First-principles data

formula, space group, functional, energy of formation [eV per atom], expt.
MgAg3, R-3m, r²SCAN, -0.13, -
RbAgSe2, P4/mbm, r2SCAN+rVV10, -0.57, -
Hf3CuSi3As3, P4/nmm, r²SCAN, -0.69, -
LiInP, P63/mmc, HSE06, -0.52, -
AlNb3O6, P6322, r2SCANh, -2.73, -
baddeleyite-type NbON, P21/c, r2SCAN+rVV10, -2.05, -
Ge2ON2, Cmc21, HSE06, -0.59, -
NiCr2O7, P63/m, r2SCAN+U, -1.55, -
Ir5Al3, P4/mmm, r²SCAN, -0.62, -
CoNi2, I4/mmm, r²SCAN, -0.01, -
AlGeAs, P3m1, r²SCAN, -0.36, -
ThGe, Cmcm, r²SCAN, -0.80, -
ScWC2, P63/mmc, r²SCAN, -0.45, -
Cs2Cd5SnSe8, C2/c, r2SCAN+rVV10, -0.88, -
LuGa3, Pm-3m, PBEsol, -0.53, formation enthalpy = -209 kJ/mol (high-temperature direct synthesis calorimetry)
YB4, P4/mbm, r²SCAN, -0.66, "formation enthalpy = -261.7 kJ/mol (UB4 type, 298 K, reaction calorimetry with Pt)"
Y2N, R-3m, optB86b-vdW, -1.23, -
WO3, P6cc, HSE06, -2.11, "WO3 (yellow, P21/c): formation enthalpy = -200.8 kcal/mol, or -2.177 eV/atom (298 K)"
BeGa2Se4, I-4, r2SCAN+rVV10, -0.78, -
SrPa2O6, P-3m1, HSE06, -3.72, -
Ag3TaSe4, P-43m, r2SCANh, -0.54, -
ZnHfN2, R-3m, r²SCAN, -1.08, -
LiBe5NOF12, C2, r2SCAN+D3, -2.97, -
MoRe4N3, P63/mmc, r²SCAN, -0.18, -